[PBEsol] NiCoMo (I4mm, tetragonal) (remark: doubtful): magnetization M = 0.33 Bohr magnetons per atom
[PBEsol] LiTaO3 (R-3c), at 12 GPa: directionally averaged hole effective mass (harmonic mean) = 0.687 m_0
[PBE] In3Ga3AlSb7 (R3m), -2% uniaxial strain along [0001]: strain energy Es = 3.117 meV per atom, σ_uniaxial (tensile > 0) = -1.479 GPa
[r2SCAN] Al5N4As (I-4, tetragonal): GH = 97.76 GPa, Hill Young's modulus EH = 245.3 GPa, elastic modulus C11 = 268.8 GPa, elastic modulus C12 = 95.70 GPa, elastic modulus C13 = 128.6 GPa
[PBE+D3(BJ)] WMoSe2Te2 (P3m1), -1% biaxial strain in the (0001) plane: strain perpendicular to the (0001) plane = 0.419 %
[PBE] diamond (C): average volume per atom = 5.8 Å3/atom [experiment: volume 5.67 Å³/atom (293 K, diffraction)]
[PBE] Cu2CsBr3 (Cmcm, orthorhombic): directionally averaged hole effective mass (harmonic mean) = 1.833 m_0
[PBEsol] Mg5SSe2Te2 (Imm2): theoretical band-gap energy = 1.90 eV
[PBE] fcc Ti: N(E) within ~0.2 eV of EF = 1.727 states/eV per atom, average vF = 3.377 10⁵ m/s
[r²SCAN+rVV10] Mn2MgSe4 (Fd-3m, cubic) (remark: doubtful): N(E) within ~0.4 eV of EF = 0.363 states/eV per atom, spin polarization near EF = 83.56 %
[HSEsol] Zn6SeTe5 (Cm): theoretical band-gap energy = 1.98 eV
[PBEsol] VTaK2O6 (P4/mmm, tetragonal), using the K2TaNbO6 cell parameters: mean NN distance = 2.124 angstrom, average V-site bond length (6 nearest neighbors) = 1.971 angstrom